Simulation summary

Within HSE06 hybrid DFT, Ga4SbAsBi2 (#82) is found to have a volume per atom of 28.7 Å^3/atom.

YCd2 (#191) was studied in PET-OMat-S (machine-learned potential), where its volume per atom equals 24.9 Å^3/atom. Experiment gives YCd2 (P-3m1) a volume of 24.09 Å³/atom (diffraction).

Cd3Zn3S2Se4 (P3m1) was studied in r2SCAN+D3(BJ)-ATM, where its formation energy from the elements equals -0.80 eV/atom.

Within HSE06 hybrid DFT, Mg2ZnHgS4 (#111) is found to have a formation energy from the elements of -1.08 eV/atom.

NaLuPo2 (#166) ([11-20] axis strained uniaxially by +2.4%) was studied in vdW-DF-C09, where its volume per atom equals 32.3 Å^3/atom.

NbRh (#123) ((100) in-plane biaxial strain of +1.6%, no out-of-plane cell relaxation) was studied in DFT (PBEsol) (remark: without LO-TO splitting), where its top zone-centre optical mode equals 202 cm⁻¹.

GaIn3As4 (Pmn21) was studied in r2SCAN meta-GGA (remark: without LO-TO splitting), where its top zone-centre optical mode equals 245 cm⁻¹.

Within RS-DDH+SOC, HfSiO4 (#141) is found to have a computed Eg of 8.20 eV. When HfSiO4 (amorphous) is measured, the band gap is 6.0 eV.

NbMoSeTe3 (P3m1) (+3% biaxial strain in the (0001) plane, other dimensions held) was studied in N12-SX, where its net magnetic moment μ equals 0.09 μB per atom.

TiAuZnAl (#216) was studied in SevenNet-l3i5 (machine-learned potential), where its lowest optical-branch frequency at the BZ center (negative for an imaginary mode) equals 101.1 cm⁻¹.

Within HISS, ScInN2 (#25) is found to have a computed min. direct gap of 3.240 eV.

Within DFT-LDA, Ti5Rh4Al (#123) (remark: doubtful: it includes the strain energy of another functional's geometry) is found to have a formation energy from the elements of -0.65 eV/atom.

Within DFT (PBEsol), NiAu4Ag (P4/mmm) is found to have an elastic stiffness constant C33 of 186.4 GPa, an elastic stiffness constant C44 of 58.27 GPa, a Hill-averaged Poisson ratio of 0.405, a longitudinal sound speed in the polycrystalline material of 3.585 km/s, a transverse sound velocity vt of the polycrystalline aggregate of 1.433 km/s and a Debye temperature derived from elastic moduli of 192.6 K.

Within HSE06 hybrid DFT, LaZrCo2 (P4/mmm) (remark: without LO-TO splitting) is found to have a top zone-centre optical mode of 205 cm⁻¹.

Within DSH+SOC, Li4Cl3Br (#221) is found to have a computed Eg of 8.90 eV.

Within DFT-LDA, Ti6RhNi (Pm-3) is found to have an electronic DOS in a window of about ±0.2 eV centered on the Fermi energy of 1.265 states/eV per atom.

IBrCl2 (P-1) was studied in HSE06+D3, where its computed min. direct gap equals 2.787 eV.

GaAl2P3 (#156) was studied in vdW-DF-cx, where its computed min. direct gap equals 2.032 eV.

Ga4NP2As (#6) was studied in PET-MAD-S 1.6 (machine-learned potential), where its formation energy from the elements equals -0.36 eV/atom.

NaAgHgSiSeTe3 (P1) was studied in r2SCAN meta-GGA, where its volume per atom equals 31.1 Å^3/atom.

Within MACE-MPA-0 (machine-learned potential), Zr2CoSi2 (#71) is found to have a Hill-averaged shear modulus GH of 95.83 GPa, a Hill Young's modulus EH of 237.6 GPa, a Hill-averaged Poisson ratio of 0.239, a longitudinal sound speed in the polycrystalline material of 6.741 km/s, a transverse sound velocity vt of the polycrystalline aggregate of 3.945 km/s and a Debye temperature derived from elastic moduli of 516.3 K.

Within DFT (PBEsol), InGaAlSb3 (Pmm2) is found to have a transverse sound velocity vt of the polycrystalline aggregate of 2.250 km/s and a Debye temperature derived from elastic moduli of 238.3 K.

BaSr3O4 (#221) (+1% (001) biaxial strain) was studied in DFT (PBEsol), where its strain energy equals 1.830 meV per atom and its avg. in-plane stress (+ = tension) equals 1.754 GPa.

MgSe2 (#58) was studied in PET-OMAD-S (machine-learned potential), where its volume per atom equals 22.7 Å^3/atom.

Y2Sc2GaN5 (#71) was studied in PET-OMat-S (machine-learned potential), where its volume per atom equals 12.7 Å^3/atom.

BaNb2O6 (#12) was studied in DFT-LDA, where its formation energy from the elements equals -3.22 eV/atom.

Within mBEEF, B5N3P2 (#44) is found to have a formation energy from the elements of -0.55 eV/atom.

Within HSE06 hybrid DFT, Ag3SbO4 (P-43n) (-2% uniaxial strain along [110]) is found to have a volume per atom of 15.8 Å^3/atom.

YPd2Al (#194) (under 9 GPa pressure) was studied in optB86b-vdW, where its computed Eg equals 0.00 eV.

MgCd5S6 (Cm) (-1.2% biaxial strain in the (010) plane) was studied in DFT (PBEsol), where its strain energy equals 1.932 meV per atom and its avg. in-plane stress (+ = tension) equals -1.054 GPa.

AuAg2 (#12) ((001) in-plane biaxial strain of -2.25%, no out-of-plane cell relaxation) was studied in EAM (force field), where its strain energy equals 14.81 meV per atom and its avg. in-plane stress (+ = tension) equals -6.721 GPa.

In4Si3GeO14 (#6) was studied in DD-r2SCANH, where its computed Eg equals 5.40 eV.